Compound & Symmetry & Case & Functional & Remark & Result & measured \\
\hline
Sc6RhTe2 & P-62m & - & DFT-r2SCAN & - & volume per atom 22.1 Å3/atom & volume 22.00 Å³/atom (diffraction) \\
lutetium oxysulphide (Lu$_2$O$_2$S) & #164 & temperature: 300, mass of: S, mass: 79.0 & Boltzmann equation in r2SCAN, with S's mass set to 79 & - & wave-like tunneling fraction of the lattice thermal conductivity at 300 K from the Boltzmann transport equation in r2SCAN with the mass of one element altered 1 %; r2SCAN BTE 4ph share of heat-carrying phonon scattering at T = 300 K with mass substitution on one element 8 %; phonon mean free path at 50% cumulative lattice thermal conductivity at 300 K (BTE, r2SCAN, one element's mass changed) 38.5 nm & - \\
Co$_2$CsS$_2$ & #139 & - & DFT-r2SCAN & the magnetic order is undecided & total magnetic moment per atom 0.00 μB/atom & - \\
ThSi2-type barium digermanide & - & - & phonons alone in PBEsol, at 300 K & - & 300 K mean free path of conduction electrons 3.2 nm & - \\